SevenNet-l3i5 (machine-learned potential) predicts that Co6MgGe6 (space group P6/mmm, #191) (under biaxial strain of +1% in the (10-10) plane) has a mean atomic volume of 13.4 A^3/atom. Measurements on unstrained Co6MgGe6 (P6/mmm) find a volume of 13.27 Å³/atom (diffraction).

DFT-PBEsol predicts that ordered Sn0.5Ge0.5 (space group P3m1, #156) ([0001] axis strained uniaxially by -1.2%) has a mean atomic volume of 28.4 A^3/atom.

CHGNet 0.3.0 (machine-learned potential) gives RbCuMnS2 (space group I-4m2) a mean atomic volume of 22.1 A^3/atom.

PET-OMAD-S (machine-learned potential) gives InAgSe2 (space group P4/nmm, #129) (under biaxial strain of -1.5% in the (001) plane) a mean atomic volume of 21.6 A^3/atom. When unstrained InAgSe2 (I-42d) is measured, the volume is 27.00 Å³/atom (diffraction).

DFT-r2SCAN gives NbTa2C3 (space group P-6m2, #187) ([0001] axis strained uniaxially by -1%) a mean atomic volume of 13.1 A^3/atom.

DFT-PBE predicts that SnGeSi10 (space group Cm) (-1% biaxial strain in the (100) plane) has a mean atomic volume of 21.4 A^3/atom.

DFT-PBE gives Y2ScInN4 (space group Cm) (-0.75% uniaxial strain along [100]) a mean atomic volume of 13.5 A^3/atom.

DFT (LDA) gives Sn2AsBr (space group Amm2, #38) ([100] axis strained uniaxially by +1.5%) a mean atomic volume of 26.2 A^3/atom.